{"formula": "TiMn2NbO8", "sg": "Cmmm", "case": "constrained to the TiV2NbO8 lattice", "xc": "r²SCAN", "net magnetization [Bohr magnetons per atom]": 0.58}
{"formula": "TiNbO4", "sg": "Imm2", "xc": "revPBE", "net magnetization [Bohr magnetons per atom]": 0.13}
{"formula": "VMoCl6", "sg": "P-31m", "xc": "rVV10", "net magnetization [Bohr magnetons per atom]": 0.45}
{"formula": "Fe4S3F5", "sg": "Cmcm", "xc": "HSE", "remark": "not the ground state", "net magnetization [Bohr magnetons per atom]": 1.25}
{"formula": "VNbO4", "sg": "Cmmm", "xc": "revPBE", "net magnetization [Bohr magnetons per atom]": 0.31}
{"formula": "VSe2O6", "sg": "P21/c", "xc": "r²SCAN", "net magnetization [Bohr magnetons per atom]": 0.11}
{"formula": "half-Heusler PtMnSb", "xc": "GGA-PBEsol", "net magnetization [Bohr magnetons per atom]": 1.34, "experimental value": "saturation moment per atom 1.33 μB (C1_b half-Heusler)"}
{"formula": "PdFe", "sg": "Pm-3m", "xc": "GGA-PBEsol", "remark": "not the ground state", "net magnetization [Bohr magnetons per atom]": 1.69, "experimental value": "PdFe (disordered fcc, Fm-3m): saturation moment per atom 1.5 μB (298 K, atomically disordered)"}
{"formula": "MnPdGe", "sg": "P-62m", "case": "AFM, alternating (0001) planes", "xc": "GGA-PBE", "net magnetization [Bohr magnetons per atom]": 0.00, "experimental value": "MnPdGe (P-62m): net moment 1.17 μB/atom (at 6 K)"}
{"formula": "CoNiGe", "sg": "P3m1", "xc": "GGA-PBEsol", "net magnetization [Bohr magnetons per atom]": 0.05}
{"formula": "ordered CoGe0.4Si0.6", "sg": "P4/mmm", "xc": "PW91", "net magnetization [Bohr magnetons per atom]": 0.30}
{"formula": "Fe4Co", "sg": "Fmmm", "case": "uniaxially strained by +2% along [010], zero transverse strain", "xc": "GGA-PBE", "net magnetization [Bohr magnetons per atom]": 2.33}